Simulation summary

When C$_{28}$H$_{14}$O$_{6}$ (#14) (P = 4 GPa) is calculated with rVV10 (remark: doubtful: the cell isn't fully relaxed), the V/N is 8 Å³/atom. Experimentally, C28H14O6 (P21/c) at ambient pressure has a volume of 10.24 Å³/atom (diffraction). When the molybdenum nickel silicide MoNi$_{3}$Si$_{5}$ (#156) is calculated with DFT (PBEsol), the V/N is 13 Å³/atom. We ran HSE06 hybrid DFT on the gadolinium gold aluminum germanide GdAuAl$_{4}$Ge$_{2}$ (#166) and found that its V/N is 20 Å³/atom. When NbFe3 (Pm-3m) is calculated with DFT (PBEsol), the V/N is 12 Å³/atom. We ran MS1 on Sn3PbTe4 (Pm-3m) (at 1.5 GPa) and found that its V/N is 31 Å³/atom. When HfPtCuIn intermetallic (#129) is calculated with r2SCAN meta-GGA, the V/N is 18 Å³/atom. We ran DFT (PBEsol) on V$_{6}$Ru$_{7}$ intermetallic (#166) (uniaxial strain ε = +0.75% along [0001]) and found that its V/N is 13 Å³/atom. When BiTlSTe (#160) is calculated with DFT (PBEsol), the V/N is 30 Å³/atom. We ran r²SCAN+D3(BJ) on C12H12S4 (P21/c) (at 2 GPa) and found that its V/N is 9 Å³/atom. Experiment gives C12H12S4 (P21/c) at ambient pressure a volume of 10.66 Å³/atom (296 K, diffraction). When the yttrium gallium lead silicide YGaPbSi (#123) is calculated with HISS+SOC, the V/N is 22 Å³/atom. When the barium titanium tin oxide Ba$_{2}$TiSnO$_{6}$ (#225) (-2.25% biaxial strain parallel to (001)) is calculated with rigid-ion Morse (force field), the V/N is 13 Å³/atom. When Sc$_{5}$TiZn$_{6}$ intermetallic (#71) is calculated with r2SCAN meta-GGA, the V/N is 18 Å³/atom.